Q: What does LDA give for WC-type NbN?
A: The atomic volume is 10.5 Å3/atom.
When it is measured, the volume is 10.44 Å³/atom (diffraction).

Task: estimate the RPBE result for a sheet of InSe (remark: without LO-TO splitting).
Answer: highest phonon wavenumber at q = 0 (without LO–TO splitting) 209 cm-1

Q: What does SevenNet-l3i5 (machine-learned potential) give for In2GaAl2P5 (R3m)?
A: The enthalpy of formation is -0.41 eV atom⁻¹.

Q: What does LAK give for CdAlGaTe4 (I-4)?
A: The theoretical energy band gap is 2.00 eV.